DFT results

Within PET-OMAD-S (machine-learned potential), InAl4P4Sb (R3m) is found to have a ΔH$_{f}$ of -0.37 eV/atom.
La5Ga2Sn (I4/mcm) was studied in SCAN+rVV10 (remark: doubtful: it includes the strain energy of another functional's geometry), where its ΔH$_{f}$ equals -0.66 eV/atom.
Experiment gives unstrained SrAl2O4 (P21) a band gap of 6.5 eV. Within hybrid DFT (HSE06), α-strontium monoaluminate (-1% biaxial strain in the (010) plane) is found to have a calculated band gap of 6.01 eV.
ZnCd$_{3}$S$_{2}$Se$_{2}$ (R$\bar{3}$m, rhombohedral) was studied in DFT (PBEsol) (remark: doubtful), where its density of states within about 0.2 eV of the Fermi energy equals 0.226 states/eV per atom.
Sn$_{2}$CoFeLa$_{6}$ (I4mm, tetragonal) was studied in DFT (PBEsol), where its density of states within about 0.2 eV of the Fermi energy equals 0.684 states/eV per atom.
LiRbH$_{2}$Br$_{2}$Cl$_{2}$ (C2, monoclinic) (-2.4% uniaxial strain along [010]) was studied in hybrid DFT (HSE06), where its CBM effective mass equals 0.43 m₀.
Fe$_{2}$SrBa$_{3}$Se$_{9}$ (P3m1, trigonal) was studied in TM (remark: not the ground state; doubtful: it includes the strain energy of another functional's geometry), where its ΔH$_{f}$ equals -1.05 eV/atom.
Within LDA (VWN), CrZrSe$_{4}$ (P2/m, monoclinic) is found to have a magnetic moment of 0.37 μ_B/atom.
Within EAM (force field), Pt$_{5}$Fe (Cmmm, orthorhombic) is found to have a softest optical mode frequency at q = 0 (negative if unstable) of 91.85 cm^-1.
TiMo4In (F-43m) was studied in DFT (PBEsol), where its bulk modulus B equals 196 GPa.
ZnCu$_{2}$SiSSe$_{3}$ (Cm, monoclinic) (Cm order with 50% unlike pairs) was studied in hybrid DFT (HSE06), where its calculated band gap equals 1.95 eV.
SrMnZnP (P4/nmm) was studied in PBEsol+DMFT, where its maximum PM-phase persistent d-shell moment equals 1.557 μB, its largest instantaneous d-electron local moment equals 2.405 μB and its mass enhancement factor equals 3.116.
Measurements on CoAg2Sr2O2Se2 (I4/mmm) find an ordered moment of 3.7 μB (for Co, 5 K, powder neutron diffraction). Within hybrid DFT (HSE06), CoAg$_{2}$Sr$_{2}$O$_{2}$Se$_{2}$ (I4/mmm, tetragonal) is found to have a highest spin moment of any atom of 2.634 μB.
Co$_{2}$Cu$_{3}$Mo (P$\bar{6}$m2, hexagonal) was studied in vdW-DF-C09 (remark: doubtful: it includes the strain energy of another functional's geometry), where its ΔH$_{f}$ equals 0.29 eV/atom.
PdPt$_{6}$Fe (Pmm2, orthorhombic) was studied in DFT (PBEsol), where its cell volume per atom equals 14.7 Å^3/atom.
Within AM05, Au$_{2}$BeSiTe$_{4}$ (I$\bar{4}$2m, tetragonal) is found to have a calculated band gap of 0.00 eV.
Within DFT (PBEsol), Au$_{2}$Pd$_{6}$Mo (C2/m, monoclinic) is found to have a density of states within about 0.2 eV of the Fermi energy of 0.972 states/eV per atom.
calcium astatide (P$\bar{3}$m1, trigonal) (+3% biaxial strain in the (0001) plane) was studied in HSE06+D3, where its CBM effective mass equals 0.22 m₀.
Within OFR2, Ir3Co (Imm2) (spins parallel) is found to have a density of states within about 0.4 eV of the Fermi energy of 1.058 states/eV per atom, a degree of spin polarisation around E$_{F}$ of -5.41 % and a highest spin moment of any atom of 1.931 μB.
Within DFT (r2SCAN), Al₄BaCaO₈ (Pm, No. 6) is found to have a photon energy at which the absorption coefficient reaches 10 μm⁻¹ of 5.759 eV, a reflectance at 589 nm of 8.391 %, a RI at 589 nm of 1.816, an imaginary part of the refractive index at 589 nm of 0.000, a RI at 193 nm of 2.114 and an imaginary part of the refractive index at 193 nm of 0.283.
Within DFT (PBEsol), AgSn2Se3 (Immm) (+1% biaxial strain in the (001) plane) is found to have a density of states within about 0.2 eV of the Fermi energy of 0.351 states/eV per atom, an elastic strain energy of 1.324 meV atom⁻¹ and a mean in-plane normal stress in the tension-positive convention of 0.964 GPa.
Within r2SCAN+rVV10, 2H-strontium nickelate (at 6 GPa) is found to have a CBM effective mass of 1.24 m₀.
Within PET-OMat-S (machine-learned potential), TiCo4Al3 (P4/mmm) is found to have a bulk modulus B of 174 GPa.
Within HISS, Ni$_{5}$Mn$_{4}$ (I4/mmm, tetragonal) (+3% biaxial strain in the (001) plane) (remark: not the ground state) is found to have a magnetic moment of 2.09 μ_B/atom.